Computed values

Zr4FeNiSb2 [Pm, no. 6], keeping the Zr4FeNiAs2 lattice; PBEsol; density of states within about 0.2 eV of the Fermi level: 0.788 states/eV per atom
VWGe4 [C2/m, no. 12]; PBEsol; density of states within about 0.2 eV of the Fermi level: 0.379 states/eV per atom
Sn3MgS4 [Pm-3m, no. 221]; PET-OMat-S (machine-learned potential) (remark: without LO-TO splitting); highest zone-center phonon frequency: 135 cm⁻¹
C2H6N10O2 [P-1, no. 2], at 6 GPa; r2SCAN+D3(BJ); lattice constant a: 4.678 Å; lattice constant b: 5.488 Å; lattice constant c: 6.296 Å; density: 2.268 g/cm³; mean distance to the nearest neighbour: 1.203 Å; shortest distance from H to its first shell of neighbours: 1.030 Å [experimental value: C2H6N10O2 (P-1): a = 4.751, b = 5.91, c = 6.702 Å (single crystal, 298 K, single-crystal X-ray diffraction, on the paper's own axes)]